We ran HSE06@PBE on In2AlGaN4 in Cm (-0.5% biaxial strain in the (100) plane) and found that its theoretical band gap is 1.94 eV.
When Cu3O4 in I4_1/amd, #141 is calculated with GGA-PBEsol, the theoretical band gap is 0.00 eV.
We ran r²SCAN+rVV10 on MnFeCo3Ni3 in Pmmm, #47 and found that its theoretical band gap is 0.00 eV.
Experiment gives Cs2SnCl6 (vacancy-ordered double perovskite, Fm-3m) at ambient pressure a band gap of 3.9 eV. When vacancy-ordered double perovskite cesium hexachlorostannate in Fm-3m, #225 (at p = 1 GPa) is calculated with r²SCAN, the theoretical band gap is 3.09 eV.
Experiment gives unstrained Li2CO3 (C2/c) an optical gap of 7.5 eV (roughly, between 7.1 and 7.6 eV by the onset's assumed shape, at 295 K, by reflection electron energy loss spectroscopy). When zabuyelite (lithium carbonate) ((100) in-plane biaxial strain of -2.25%) is calculated with PBE+D4, the theoretical band gap is 4.98 eV.
Experimentally, PbSnO3 (Fd-3m) has a band gap of 2.8 eV (powder, UV-vis diffuse reflectance). When cubic perovskite PbSnO3 in Pm-3m is calculated with GW (G0W0@PBE), the theoretical band gap is 2.30 eV.
We ran revPBE on T-lanthanum cuprate in I4/mmm, #139 and found that its theoretical band gap is 0.00 eV.
When FeNiB2 in P2_1/m, #11 ([100] axis strained uniaxially by +0.75%) is calculated with GGA-PBEsol, the theoretical band gap is 0.00 eV.
Experiment gives HfTiO4 (orthorhombic, Pbcn) an optical gap of 3.42 eV (film, annealed, indirect allowed transition, XPS Hf:Ti 0.38:0.62, optical absorption). We ran HSE on HfTiO4 (hafnium titanate) in C2/m, #12 ((010) in-plane biaxial strain of +1%) and found that its theoretical band gap is 4.28 eV.
We ran MS2 on ScTaS2Te2 in P3m1 and found that its theoretical band gap is 0.00 eV.
We ran GLLB-SC on a sheet of Bi2In2Se3TeS2 and found that its theoretical band gap is 2.16 eV.
We ran LDA on LiBiZr2Se6 in Pmm2, #25 and found that its theoretical band gap is 0.26 eV.
When Al5PAs2Sb2 in Cm, #8 is calculated with HSE06@PBE, the theoretical band gap is 1.57 eV.
We ran PBE+D3(BJ) on LiInI4 (lithium tetraiodoindate) in R-3m, #166 and found that its theoretical band gap is 0.00 eV.
We ran LDA on an isolated sheet of GeSe (germanium selenide) and found that its theoretical band gap is 0.87 eV.
When calcium magnesium metasilicate diopside ((001) in-plane biaxial strain of +1%) is calculated with LDA, the theoretical band gap is 5.15 eV.
We ran LDA on Ca2TiZrO6 in P4/mmm, #123 (at p = 8 GPa) and found that its theoretical band gap is 2.42 eV.
When CaCuFe4O8 in R3m, #160 is calculated with GGA-PBE, the theoretical band gap is 0.00 eV.
When InB5N6 in P-62m, #189 (at p = 6 GPa) is calculated with HSE06@PBE, the theoretical band gap is 3.00 eV.
When NaLaS2 (sodium lanthanum sulfide) in I4_1/amd, #141 (initial symmetry I41/amd) is calculated with HSE, the theoretical band gap is 3.27 eV.
We ran GGA-PBEsol on Pd4GeSi3 in Pm (+2.4% biaxial strain in the (001) plane) and found that its theoretical band gap is 0.00 eV.
In the lab, TiNi (austenite, Pm-3m) at ambient pressure shows a band gap of 0 eV (metallic, no gap). We ran rSCAN on B2 nitinol (at p = 7.5 GPa) and found that its theoretical band gap is 0.00 eV.
When CaBi2Pb in P4/mmm, #123 ([100] axis strained uniaxially by +1%) is calculated with WC, the theoretical band gap is 0.00 eV.
We ran LDA on AlScN2 in P3m1, #156 and found that its theoretical band gap is 0.44 eV.